We ran DFT-r2SCAN on BeAg2I2Br2 in Fmm2, no. 42 and found that its highest zone-center phonon frequency of the computed cell is 487.1 cm⁻¹ and its formation energy referenced to the I-42m phases of BeAg2I4 and BeAg2Br4 is -1.579 meV/atom. We ran PET-OMAD-S (machine-learned potential) on Bi2Se3 in R-3c, no. 167 and found that its average volume per atom is 30.6 Å3/atom. As measured, Bi2Se3 (R-3m) has a volume of 28.38 Å³/atom (diffraction). We ran PET-OMAD-S (machine-learned potential) on galena (PbS) in Fm-3m (+2% biaxial strain in the (111) plane, other dimensions held) (remark: without LO-TO splitting) and found that its highest-frequency Γ mode without LO–TO splitting is 45 cm⁻¹. Measurements on unstrained PbS (Fm-3m) find a highest zone-centre phonon of 65.04 cm⁻¹ (300 K, zone-centre TO phonon). When AgBrCl in P2_1/m, no. 11 (+1% uniaxial strain along [010]) is calculated with HSE06+D3(BJ), the lowest optical phonon frequency at Γ (imaginary shown as negative) is 28.83 cm⁻¹.